{"formula": "KScHf2O6", "sg": "Amm2", "xc": "r²SCAN", "calculated lowest direct band-gap energy E_dir [eV]": 4.131}
{"formula": "Ba2ZrSnO6", "sg": "Fm-3m", "xc": "PBE", "calculated lowest direct band-gap energy E_dir [eV]": 4.068, "lab value": "BaZr0.5Sn0.5O3 (alloy, Pm-3m): band gap = 4.2 eV (UV-vis diffuse reflectance at room temperature)"}